Calculated properties

Calculations on Ta substituting for Ag (TaAg) in chalcopyrite silver indium selenide (1 of 8 replaced) with r²SCAN+D3(BJ) yield a substitution energy of 2.5 eV.
Experiment gives undoped ZrO2 (P21/c) a band gap of 5.5 eV. Calculations on vanadium substituting for Zr in monoclinic zirconium dioxide [P21/c, #14] (1 of 8 replaced) with optB88-vdW (remark: doubtful) yield a calculated widest gap near the Fermi level of 1.968 eV.
With DFT-PBEsol, we obtain for Ta substituting for Zr (TaZr) in ZrFeCoIn [F-43m, #216] (with 12.5% tantalum) (remark: doubtful: the average over energy may be far from the value at the Fermi level itself, and can even change the other way) a density of states within about 0.4 eV of the Fermi level of 0.704 states/eV per atom.
With hybrid DFT (HSE06), we obtain for a (101) film of BaPt4Al4 (ca. 8 Å thick, in the ordered crystal's own setting) (remark: doubtful) a density of states within about 0.2 eV of the Fermi level of 0.322 states/eV per atom.
Calculations on InSnSb [P63mc, #186] with DFT (r2SCAN) yield a volume of 30 Å³ per atom.
Calculations on Cd substituting for Mg in Mg2Pt6B [Fm-3m] (1 in 8) with PET-OMat-S (machine-learned potential) yield a substitution energy of 1.5 eV.
Calculations on a neutral vanadium-site vacancy (v(V)) (8-fold site) in trivanadium heptoxide [Pmmn, #59] (40-atom supercell) with r²SCAN+D3(BJ) yield a net spin moment of the cell of 1 μB.
When undoped Ba2WO5 (Pnma) is measured, the band gap is 3.9 eV (powder, UV-vis diffuse reflectance). With DFT (r2SCAN), we obtain for P substituting for O (site 3 of 4) in Ba2WO5 [Pnma] (1 in 20) a calculated widest gap near the Fermi level of 1.030 eV and a calculated gap between filled and empty levels of 0.000 eV.
With optB88-vdW, we obtain for Ru substituting for Ge in orthorhombic MgGeN2 [Pna21] (1 in 8) (remark: doubtful: it includes the strain energy of another functional's geometry) a substitution energy of 3.2 eV.
Calculations on thortveitite-type scandium pyrogermanate with HSE03 yield a calculated widest gap near the Fermi level of 6.085 eV and a calculated gap between filled and empty levels of 6.085 eV.
Calculations on InBP2 [P3m1] with hybrid DFT (HSE06) yield a density of states within about 0.4 eV of the Fermi level of 0.048 states/eV per atom.
With DFT-PBEsol, we obtain for Ni substituting for Cu in CaCuAs [P31m] (1 in 9) (remark: doubtful) a net spin moment of the cell of 0.206 μB and a largest spin moment on one atom of 0.101 μB.